Computed values

compound & space group & theory & result & expt. \\
\hline
famatinite Cu3SbS4 & I-42m & r²SCAN & average volume per atom 19.4 Å³/atom & volume 19.55 Å³/atom (diffraction) \\
cubic YNiPdSn & F$\bar{4}$3m, No. 216 & r²SCAN & computed energy gap 0.00 eV & - \\
cubic VCrBe$_4$ & F$\bar{4}$3m, No. 216 & r²SCAN & shear modulus G 159 GPa; Young modulus 339 GPa & - \\
orthorhombic CPNF$_2$ & Pmn2$_1$, No. 31 & r²SCAN+D4 & average volume per atom 16.4 Å³/atom & - \\